| Compound | Space group | System | Functional | Remark | Calculated band gap [eV] | observed |
|---|---|---|---|---|---|---|
| Hf2TiNbN4 | Pmn21 | -1% biaxial strain in the (001) plane | DFT-PBE | - | 0.00 | - |
| LiInTa2N4 | I-4m2 | - | DFT-PBEsol | - | 0.00 | - |
| GaAlSb2 | P-4m2 | at 2 GPa | HSE06@PBE | - | 0.98 | - |
| gallium selenide | I4/mcm | uniaxial [110] strain of +1.2% | DFT (LDA) | - | 0.00 | unstrained GaSe (layered): band gap 2.05 eV |
| In4Al3GaO12 | R3 | - | HSE06@PBE | - | 3.70 | - |
| YNiGe3 | Cmmm | at the lattice parameters of YNiSi3 | DFT-PBEsol | - | 0.00 | unstrained YNiGe3 (Cmmm): band gap 0 eV (a metal, no gap) |
| zinc-blende tin carbide | F-43m | - | DFT-HSE06 | - | 1.61 | - |
| CdIn2Se4 | P-42m | -0.5% biaxial strain in the (001) plane | HSE06@PBE | - | 1.69 | unstrained CdIn2Se4 (P-42m): band gap 1.55 eV (photocurrent spectral response in a photoelectrochemical cell) |
| bismuth sodium titanate | P4mm | - | DFT-PBEsol | doubtful: it relaxed to a cell whose proportions differ from the given one's by over 8% | 2.36 | Bi0.5Na0.5TiO3 (rhombohedral perovskite, R3c): band gap 3.07 eV (powder, UV-vis absorption) |
| Cs2Ga2Br3Cl3 | Fmm2 | - | HSE06@PBE | - | 1.50 | - |
| Pd2NCl | P42 | - | DFT-HSE06 | - | 0.00 | - |
| ordered GaSe0.5S0.5 | - | nanosheet | DFT-HSE06 | - | 2.71 | - |
| tetragonal germania | - | - | HSE06@PBE | - | 2.93 | band gap 4.6 eV (rutile, single crystal, spectroscopic ellipsometry) |
| ordered GaP0.75Sb0.25 | R3m | - | DFT-r2SCAN | - | 0.18 | - |
| PbFeO2 | P4/mmm | - | DFT-PBE | - | 0.00 | - |
| Al2AsSb | Pmn21 | - | DFT-r2SCAN | - | 1.13 | - |
| CdZnSSe | Pmm2 | +2.25% biaxial strain in the (100) plane, other dimensions held | HSE06@PBE | - | 1.69 | Cd0.5Zn0.5S0.5Se0.5 (wurtzite, P63mc): band gap 2.45 eV (film, 300 K, optical transmission) |
| InAlAsSb | P3m1 | uniaxial [11-20] strain of -2% | DFT (LDA) | - | 0.00 | - |
| Li2AgF3 | C2/m | - | HSE06@PBE | - | 4.01 | - |
| Sn2Sb2Se5 | Cm | - | DFT-HSE06 | - | 0.00 | - |
| MgZn2 | C2/c | - | DFT-r2SCAN | - | 0.00 | MgZn2 (phase not stated): band gap 0 eV (metallic, no gap) |
| Ga3P3H2 | - | nanosheet | HSE06@PBE | - | 2.25 | - |
| Fe4Ni | Fmmm | -0.5% (001) biaxial strain | DFT (LDA) | - | 0.00 | - |
| TiO2(B) | C2/m | +0.8% biaxial strain in the (001) plane | GFN1-xTB (tight binding) | - | 2.08 | TiO2 (TiO2 (B), C2/m): band gap 3.0 eV (n-type) |